DFT results

Within rVV10, Ba2GdInTe5 [Cmc21] is found to have a theoretical minimum vertical gap between the valence and conduction bands of 0.52 eV.

Within r2SCANh, rocksalt SeSr is found to have an isotropic modulus of rigidity of 30.4 GPa, a Young's modulus of a randomly oriented polycrystal of 74.5 GPa, an isotropic Poisson's ratio of 0.227, a stiffness matrix element C11 of 105 GPa, a stiffness matrix element C12 of 15.7 GPa and a stiffness matrix element C13 of 15.7 GPa.

AlB2-type B₂Ta [P6/mmm] was studied in BEEF-vdW, where its lattice constant a equals 3.100 angstrom and its lattice constant c equals 3.326 angstrom. As measured, it has a = 3.078, c = 3.265 Å (AlB2 type).

RbSe₂Tb [R-3m] was studied in revPBE, where its lattice constant a equals 4.304 angstrom and its lattice constant c equals 24.332 angstrom. When it is measured, a = 4.22, c = 23.631 Å (153 K, diffraction).

Within AM05, brucite H₂MgO₂ (remark: without LO-TO splitting) is found to have an ω_max(Γ) of 3686 1/cm. When it is measured, the highest zone-centre phonon is 3696 cm⁻¹ (brucite, powder, FTIR).

Within DFT-PBE, NdN [Fm-3m] is found to have a volume per atom of 17.2 Å³/atom. In experiments on it, the volume is 17.08 Å³/atom (diffraction).

Ni3Si [Pm-3m] was studied in DFT-r2SCAN, where its cohesive energy E_coh equals 5.08 eV/atom.

Bi₄Ce₃Pd₃ [I-43d] was studied in DFT-PBEsol, where its theoretical band gap Eg equals 0.21 eV.

U3Si [I4/mcm] was studied in optB88-vdW, where its lattice constant a equals 6.041 angstrom and its lattice constant c equals 8.596 angstrom. In the lab, it shows a = 6.017, c = 8.679 Å (body-centered tetragonal, X-ray diffraction).

Within HSE06+D3, B32 InLi is found to have a K0 of 49 GPa. When it is measured, the bulk modulus is 47 GPa.

zircon-type ScPO4 [I41/amd] was studied in SCAN, where its E_form equals -3.21 eV/atom.

Within DFT-PBEsol, chalcopyrite CuGaTe₂ is found to have a theoretical band gap Eg of 0.34 eV. In experiments on it, the band gap is 1.23 eV (chalcopyrite).

fluorite CdF2 [Fm-3m] was studied in HSE06+D3, where its lattice constant a equals 5.378 angstrom. In the lab, it shows a = 5.388 Å.

alpha-BiB3O6 [C2] was studied in revPBE (remark: it relaxed far from the starting structure), where its stiffness matrix element C33 equals 117 GPa, its stiffness matrix element C44 equals 6.7 GPa and its stiffness matrix element C66 equals 61.7 GPa.

thio-LISICON GeLi₄S₄ was studied in vdW-DF3-opt2, where its E_form equals -1.13 eV/atom.

Within DFT-PBEsol, Bi12GeO20 [I23] is found to have an isotropic modulus of rigidity of 33.8 GPa, a Young's modulus of a randomly oriented polycrystal of 85.6 GPa, an isotropic Poisson's ratio of 0.265, a stiffness matrix element C11 of 124 GPa, a stiffness matrix element C12 of 28.7 GPa and a stiffness matrix element C13 of 28.7 GPa. When it is measured, the shear modulus is 32 GPa, the Young's modulus is 82 GPa, the Poisson's ratio is 0.28, the C11 is 128 GPa (single crystal, constant electric field) and the C12 is 30.5 GPa (single crystal, 300 K).

Within r2SCAN with independent particles and r2SCAN's gap, rutile F₂Zn (on the r2SCAN structure) is found to have an electronic dielectric constant of 2.42.

calcite-type BFeO₃ [R-3c] was studied in r2SCAN+D3 (remark: D3 may have made this false; without LO-TO splitting), where its ω_max(Γ) equals 1216 1/cm.

Eu [Im-3m] was studied in vdW-DF-cx, where its spin magnetic moment of Eu equals 7.03 μ_B. Experimentally, Eu (bcc, Im-3m) has an ordered moment of 5.9 μB (for Eu, helicoidal structure).

Br₂LaS₂Sb [P2₁/c] was studied in SCAN, where its E_form equals -1.49 eV/atom.

zincblende ClCu [F-43m] was studied in vdW-DF2, where its E_form equals -0.66 eV/atom. Experimentally, it has a formation enthalpy of -137.2 kJ/mol.

half-Heusler NiSnZr [F-43m] was studied in DFT (LDA), where its lattice constant a equals 6.015 angstrom. In experiments on it, a = 6.109 Å (neutron powder diffraction).

Within r2SCAN+rVV10, CeS [Fm-3m] is found to have a spin magnetic moment of Ce of 1.01 μ_B. In the lab, it shows an ordered moment of 0.57 μB (cubic, for Ce, 4.2 K).

Within r2SCAN0, K2Hg(CN)4 [Fd-3m] is found to have a volume per atom of 23.8 Å³/atom. When K2Hg(CN)4 (Fd-3m) is measured, the volume is 23.61 Å³/atom (diffraction).

Si2ON2 [Cmc21] was studied in r2SCAN+D3, where its stiffness matrix element C33 equals 336 GPa, its stiffness matrix element C44 equals 145 GPa and its stiffness matrix element C66 equals 78.9 GPa.

rhombohedral SbI3 [R-3] was studied in DFT-HSE06, where its E_form equals -0.38 eV/atom. Measurements on it find a formation enthalpy of -96 kJ/mol (298 K).

Within DFT-r2SCAN, chalcopyrite AgGaS₂ [I-42d] is found to have a cohesive energy E_coh of 3.52 eV/atom.

MnPS₃ [C2/m] was studied in DFT (LDA), where its E_form equals -0.36 eV/atom.

InF3 [R-3c] was studied in BLYP, where its lattice constant a equals 5.731 angstrom and its lattice constant c equals 14.631 angstrom. Measurements on InF3 (R-3c) find a = 5.419, c = 14.43 Å (VF3 type).

Within PBE0, KO₆Te₂Y [Pnma] is found to have a volume per atom of 18.1 Å³/atom. When it is measured, the volume is 17.39 Å³/atom (298 K, diffraction).

Within vdW-DF2, rocksalt NiO is found to have a spin magnetic moment of Ni of 1.41 μ_B. Experiment gives NiO (Fm-3m) an ordered moment of 1.8 μB (for Ni, antiferromagnetic).

Within r2SCAN+rVV10, tetragonal Br₅CsPb₂ is found to have a cohesive energy E_coh of 3.14 eV/atom.